DFT results

When Mg3RuW4O16 (P-1) is calculated with r²SCAN+U, the formation energy is -2.4 eV/atom.
When GdCu₃Mn₄O₁₂ (Im3̄) is calculated with DFT (r2SCAN), the formation energy is -1.9 eV/atom.
When Cs₂InIrTe₂Se₂ (R3̄m) is calculated with r²SCAN+rVV10, the formation energy is -0.8 eV/atom.
We ran DFT (r2SCAN) on WPt₃ (Cm) and found that its formation energy is -0.3 eV/atom.
We ran DFT (r2SCAN) on NaPd₆O₈ (Pm3̄) and found that its formation energy is -0.7 eV/atom.
We ran HSE06+D3 on beta-tellurium(IV) oxide (Pbca) and found that its formation energy is -1.0 eV/atom. In experiments on it, the formation enthalpy is -1.11 eV/atom (tellurite).
When K₂Zn₂PdO₄ (P4₂/m) is calculated with DFT (r2SCAN), the formation energy is -1.3 eV/atom.
When La13Ga12 (Immm) (no spin) is calculated with r²SCAN+rVV10, the formation energy is -0.5 eV/atom.
We ran DFT (r2SCAN) on BeGa₂SnP₄ (I4̄) and found that its formation energy is -0.4 eV/atom.
When Ba₃(O₂)₄ (Pmma) is calculated with DFT (r2SCAN), the formation energy is -1.7 eV/atom.
When Ca₃AgSi₃ (C2/m) is calculated with DFT (r2SCAN), the formation energy is -0.5 eV/atom.
When silver orthomolybdate (Fd3̄m) is calculated with r²SCAN+U+rVV10, the formation energy is -1.2 eV/atom. Experimentally, it has a formation enthalpy of -840.6 kJ/mol (298.15 K).
We ran r²SCANh on karrooite (magnesium dititanate) and found that its formation energy is -3.3 eV/atom. Experimentally, MgTi2O5 (Cmcm) has a formation enthalpy of -2508 kJ/mol (powder, 298 K, quoted from thermochemical tables).
We ran r²SCAN+rVV10 on hexagonal YGaO₃ (P6₃cm) and found that its formation energy is -3.1 eV/atom.
We ran r²SCAN+U on Co₃Al₂O₆ (C2/m) and found that its formation energy is -2.1 eV/atom.
We ran DFT (r2SCAN) on Sc4SiS2 (Cmcm) and found that its formation energy is -1.5 eV/atom.
We ran DFT (r2SCAN) on Sc₂AuGa (Fm3̄m) and found that its formation energy is -0.7 eV/atom.
When Na₂S·5H₂O (Cmcm) is calculated with DFT (r2SCAN), the formation energy is -1.1 eV/atom. Measurements on it find a formation enthalpy of -452.7 kcal/mol for Na2S(H2O)5, or -1.091 eV/atom (298 K).
We ran DFT (r2SCAN) on Sn₉As₆OSe₂ (Cm) and found that its formation energy is -0.2 eV/atom.
When SmTa₂₆C₂₇ (Fm3̄m) is calculated with DFT (r2SCAN), the formation energy is -0.7 eV/atom.
When TiTa₂ (P4₂/mnm) is calculated with DFT (r2SCAN), the formation energy is 0.0 eV/atom.
We ran DFT (r2SCAN) on Sc4RuRhPb2 (P4/mmm) and found that its formation energy is -0.6 eV/atom.
We ran DFT (r2SCAN) on Na₃InO₃ (Pnma) and found that its formation energy is -1.6 eV/atom.
We ran DFT (r2SCAN) on AgScTe₂ (Fd3̄m) and found that its formation energy is -0.9 eV/atom.
When LaAcCoAlO₆ (P4₂/mmc) is calculated with DFT (r2SCAN), the formation energy is -3.1 eV/atom.
When Hf₂Nb₂Si₄Sb₂TeS (P4mm) is calculated with DFT (r2SCAN), the formation energy is -0.7 eV/atom.
When Nb₂Mo₃O₁₄ (Imm2) is calculated with r²SCAN+rVV10, the formation energy is -2.4 eV/atom.
When Li₄MgPd₄Al (Cmmm) is calculated with DFT (r2SCAN), the formation energy is -0.6 eV/atom.
We ran r²SCAN+U on Ba5Fe5In2(SO4)12 (P-1) and found that its formation energy is -2.0 eV/atom.
We ran DFT (r2SCAN) on Ni12Ga4B (Im-3m) and found that its formation energy is -0.3 eV/atom.
When LiMg2Zr2TaN6 (Fdd2) is calculated with DFT (r2SCAN), the formation energy is -1.5 eV/atom.
We ran r²SCAN+rVV10 on Li₂TaNbO₄ (Pmma) and found that its formation energy is -2.6 eV/atom.